First-principles data

Q: What does vdW-DF3-opt2 give for NaI in Fm-3m (remark: without LO-TO splitting)?
A: The top optical phonon is 122 cm⁻¹.
In the lab, NaI (Fm-3m) shows a highest zone-centre phonon of 115 cm⁻¹ (film, far-infrared transmission).

Task: estimate the PBE result for dolomite calcium magnesium carbonate.
Answer: calculated least direct gap 5.47 eV

Q: What does PBEsol-1/2 give for Ag2Nb(S2)(P2S6) in Pnma (on the r2SCAN structure)?
A: The calculated least direct gap is 2.09 eV.

Q: What does optB86b-vdW give for FeB-type LaSi in Pnma?
A: The net moment is 0.0 μB per atom.

Q: What does HSEsol give for CoTiO3 in R-3?
A: The lattice constant a is 5.016 Å and the lattice constant c is 13.736 Å.
When CoTiO3 (R-3) is measured, a = 5.066, c = 13.918 Å (ilmenite type, 298 K, X-ray diffraction).

Q: What does PBE give for heazlewoodite (nickel subsulfide)?
A: The longitudinal speed of sound is 5.83 km/s, the transverse speed of sound is 3.07 km/s and the Debye temperature is 428 K.

Task: estimate the BLYP result for D024 TiPd3 in P63/mmc.
Answer: lattice constant a 5.645 Å and lattice constant c 9.224 Å
Experiment gives it a = 5.489, c = 8.964 Å (DO24).

Q: What does optB86b-vdW give for Li2Pt3B in P4_332?
A: The volume is 13 Å³ per atom.
Experiment gives it a volume of 12.84 Å³/atom (diffraction).

Task: estimate the LDA result for B2 ScAg in Pm-3m.
Answer: lattice constant a 3.339 Å
In the lab, ScAg (Pm-3m) shows a = 3.412 Å (diffraction).

Task: estimate the revTPSS result for 3C-gallium phosphide.
Answer: bulk modulus 81 GPa
In experiments on it, the bulk modulus is 88.8 GPa.

Q: What does rVV10 give for Li2GeO3 (lithium metagermanate) in Cmc2_1?
A: The volume is 11 Å³ per atom.
As measured, it has a volume of 10.66 Å³/atom (diffraction).

Q: What does OFR2 give for hexagonal chromium monohydride in P6_3/mmc?
A: The energy of formation is 0.0 eV per atom.
Measurements on it find a formation enthalpy of -6 kJ/mol (298 to 423 K).

Q: What does r2SCAN give for full-Heusler Ru2MnSi?
A: The energy of formation is -0.6 eV per atom.

Task: estimate the r2SCANh result for LiLuF4 in I41/a.
Answer: elastic constant C33 186 GPa, elastic constant C44 43.8 GPa and elastic constant C66 22.8 GPa

Q: What does HSE06 give for Ba4Ge3S9Cl2 in P6_3?
A: The calculated band gap is 3.8 eV.
In the lab, it shows a band gap of 2.91 eV (hexagonal).

Q: What does PBE+D3 give for gamma-Ni31Si12?
A: The bulk modulus is 219 GPa.

Q: What does optB88-vdW give for Cu in Fm-3m?
A: The lattice constant a is 3.629 Å.
In the lab, it shows a = 3.61 Å (fcc, 298 K).

Q: What does r2SCAN+rVV10 give for HoB2 in P6/mmm?
A: The volume is 12 Å³ per atom.
Experiment gives HoB2 (P6/mmm) a volume of 11.85 Å³/atom (diffraction).

Q: What does PET-OMat (a learned potential that was trained on PBE), at its own relaxed structure and not DFT's give for Na2Ti3O7 (sodium trititanate) in P2_1/m?
A: The volume is 12 Å³ per atom.
As measured, it has a volume of 12.16 Å³/atom (diffraction).

Task: estimate the SCAN result for L21 Pd2ZrAl.
Answer: volume 16 Å³ per atom

Task: estimate the B3LYP result for trigonal selenium (remark: it relaxed far from the starting structure).
Answer: volume 42 Å³ per atom
Experimentally, Se (P3221) has a volume of 27.26 Å³/atom (diffraction).

Task: estimate the revPBE result for B2 LuIr in Pm-3m.
Answer: spin moment of Ir 0.00 μB

Q: What does B3LYP give for FeB-type titanium monosilicide in Pnma?
A: The lattice constant a is 6.569 Å, the lattice constant b is 3.643 Å and the lattice constant c is 5.008 Å.
Experimentally, TiSi (Pnma) has a = 6.55, b = 3.64, c = 4.99 Å (published cell of synthetic TiSi, on the paper's own axes).

Q: What does AM05 give for InF3 in R-3c?
A: The volume is 16 Å³ per atom.
Experiment gives InF3 (R-3c) a volume of 15.19 Å³/atom (diffraction).